Simulation summary

Task: estimate the PBEsol result for TiSiC2 (space group P3m1).
Answer: lattice constant a 3.241 angstrom, c-axis length 5.057 angstrom, crystallographic density Dx 3.609 g/cm³, mean nearest-neighbor separation 1.913 angstrom, shortest center-to-vertex distance in the Ti coordination polyhedron 1.960 angstrom and longest Ti bond length in the first coordination shell 2.109 angstrom

Q: What does PBEsol give for NbFeSb (space group F-43m) (at 12 GPa)?
A: The lattice constant a is 5.776 angstrom, the crystallographic density Dx is 9.322 g/cm³, the mean nearest-neighbor separation is 2.501 angstrom, the shortest center-to-vertex distance in the Sb coordination polyhedron is 2.501 angstrom, the longest Sb bond length in the first coordination shell is 2.501 angstrom and the volume strain εV is -5.559 %.
In the lab, NbFeSb (half-Heusler, F-43m) at ambient pressure shows a = 5.95 Å (ceramic).

Task: estimate the PBEsol result for GaBAs2 (space group P-4m2, No. 115) ([110] axis strained uniaxially by -1.2%).
Answer: lattice constant a 3.635 angstrom, c-axis length 5.378 angstrom, crystallographic density Dx 5.384 g/cm³, mean nearest-neighbor separation 2.207 angstrom, shortest center-to-vertex distance in the As coordination polyhedron 2.146 angstrom and longest As bond length in the first coordination shell 2.387 angstrom

Q: What does r2SCAN give for Heusler ZrCu2Al (space group Fm-3m)?
A: The lattice constant a is 6.204 angstrom, the crystallographic density Dx is 6.825 g/cm³ and the mean nearest-neighbor separation is 2.686 angstrom.
Experiment gives ZrCu2Al (Fm-3m) a = 6.215 Å (Cu2MnAl type).